{"compound": "TaSiC₂", "space_group": "P6₃mc, no. 186", "method": "SevenNet-0 (machine-learned potential)", "remark": "doubtful: it relaxed to a cell whose proportions differ from the given one's by over 8%", "bulk modulus B0 [GPa]": 187}
{"compound": "Al₄P₂AsSb", "space_group": "Cm, no. 8", "method": "GGA-PBEsol", "lowest q = 0 optical phonon frequency ν_opt (minus sign if imaginary) [cm-1]": 61.36}
{"compound": "chalcopyrite copper aluminum ditelluride", "method": "GGA-PBE", "me* [m_0]": 0.10}
{"compound": "Sr₂HfTiO₆", "space_group": "Fm3̄m, no. 225", "method": "SevenNet-0 (machine-learned potential)", "volume [Å^3/atom]": 13.2}
{"compound": "niobium tetratelluride", "space_group": "P4/mcc, no. 124", "method": "PET-OMAD-S (machine-learned potential)", "volume [Å^3/atom]": 28.7, "experimental value": "volume = 28.88 Å³/atom (diffraction)"}
{"compound": "Ru₇Pt", "space_group": "P4/mmm, no. 123", "method": "WC", "DOS near EF (about ±0.2 eV) [states/eV per atom]": 1.991, "largest atomic spin magnetic moment [μB]": 0.001}
{"compound": "CoNiSi₄", "space_group": "C2/m, no. 12", "system": "under biaxial strain of +1.5% in the (001) plane, other dimensions fixed", "method": "SevenNet-l3i5 (machine-learned potential)", "strain energy [meV atom⁻¹]": 6.414, "mean biaxial stress (tension positive) [GPa]": 5.023}
{"compound": "MgZn3O4", "space_group": "Pmm2", "system": "-0.75% biaxial strain in the (001) plane", "method": "GGA-PBE", "longest O bond length in the first coordination shell [Å]": 2.008, "out-of-plane strain normal to (001) [%]": 1.101}
{"compound": "InAlO₃", "space_group": "I4/mcm, no. 140", "method": "revPBE", "me* [m_0]": 0.21}
{"compound": "CuC₅As₃H₄S", "space_group": "P2₁, no. 4", "system": "at p = 4 GPa", "method": "r²SCAN+rVV10", "volume [Å^3/atom]": 12.0}
{"compound": "GaAl₃Sb₂As₂", "space_group": "Pm, no. 6", "system": "uniaxial strain ∥ [010]: +1%", "method": "GGA-PBEsol", "remark": "without LO-TO splitting", "top zone-centre optical mode [cm-1]": 347}
{"compound": "lithium tantalate", "space_group": "P4/mbm, no. 127", "method": "GGA-PBE", "theoretical direct band gap [eV]": 2.768, "experimental value": "LiTaO3 (R3c): smallest direct gap = 4.9 eV (298 K)"}
{"compound": "In₂SeS", "system": "free-standing 2D crystal, biaxial in-plane strain ε = -1.5%", "method": "CHGNet 0.3.0 (machine-learned potential)", "strain energy [meV atom⁻¹]": 1.552, "average in-plane stress σ2D (+ tensile, − compressive) [N/m]": -0.464}
{"compound": "Pb3CGe2", "space_group": "Cm", "method": "GGA-PBEsol", "DOS near EF (about ±0.4 eV) [states/eV per atom]": 0.256}
{"compound": "SnSiO₄", "space_group": "P2, no. 3", "method": "SevenNet-0 (machine-learned potential)", "volume [Å^3/atom]": 16.0}
{"compound": "VSnSe₄", "system": "free-standing 2D crystal, uniaxial Δa/a0 = +2% at fixed transverse dimensions, with a the shortest lattice vector", "method": "GGA-PBE", "net magnetic moment μ [Bohr magnetons per atom]": 0.14}
{"compound": "SrCo4InO7", "space_group": "Cmc21", "method": "PBE+U", "heat of formation [eV atom⁻¹]": -1.70}
{"compound": "BaAl₂NbO₆", "space_group": "R32, no. 155", "method": "GGA-PBEsol", "theoretical density [g/cm³]": 5.836, "average distance from each atom to its closest neighbor [Å]": 1.979, "cell length a [Å]": 5.326, "unit-cell parameter c [Å]": 13.21}
{"compound": "TiPdAgIn", "space_group": "F-43m", "method": "GGA-PBEsol", "heat of formation [eV atom⁻¹]": -0.24}
{"compound": "GaAlB₂N₄", "space_group": "P3m1, no. 156", "system": "at p = 4 GPa", "method": "PBE+D3(BJ)", "volume [Å^3/atom]": 9.5}
{"compound": "CaMn₂SnO₆", "space_group": "Amm2, no. 38", "method": "PBE+U", "volume [Å^3/atom]": 11.6}
{"compound": "TiNbRu₂", "space_group": "Fm3̄m, no. 225", "method": "r²SCAN", "volume [Å^3/atom]": 15.1}
{"compound": "In₂BiSbTe₄", "space_group": "C2/m, no. 12", "method": "PET-MAD-S 1.6 (machine-learned potential)", "heat of formation [eV atom⁻¹]": -0.27}
{"compound": "CdSnO₂", "space_group": "P4mm, no. 99", "method": "LDA", "theoretical direct band gap [eV]": 1.024}
{"compound": "Ge5Sn3", "space_group": "P3m1", "method": "GGA-PBEsol", "volume [Å^3/atom]": 27.1}
{"compound": "YGa₂", "space_group": "P6/mmm, no. 191", "method": "GGA-PBE", "DOS near EF (about ±0.2 eV) [states/eV per atom]": 0.418, "mean Fermi velocity ⟨vF⟩ [10⁵ m/s]": 6.371}
{"compound": "PtSe2", "system": "sheet", "method": "GGA-PBE", "ionization potential [eV]": 5.73}
{"compound": "wurtzite cadmium sulphide", "method": "TPSS", "volume [Å^3/atom]": 26.2, "experimental value": "volume = 25.12 Å³/atom (diffraction)"}
{"compound": "Na₂TaNbO₆", "space_group": "P4/mmm, no. 123", "system": "-4.5% (001) biaxial strain", "method": "optB88-vdW", "theoretical E_gap [eV]": 1.83}
{"compound": "Mg₂TiGeO₆", "space_group": "R3, no. 146", "method": "SevenNet-l3i5 (machine-learned potential)", "bulk modulus B0 [GPa]": 165}
{"compound": "NaTlZn₂F₆", "space_group": "Pmm2, no. 25", "system": "at p = 5 GPa", "method": "GGA-PBE", "me* [m_0]": 0.59}
{"compound": "silver sulphide", "space_group": "Cmcm, no. 63", "method": "GGA-PBE", "volume [Å^3/atom]": 22.6, "experimental value": "Ag2S (P21/c): volume = 18.90 Å³/atom (diffraction)"}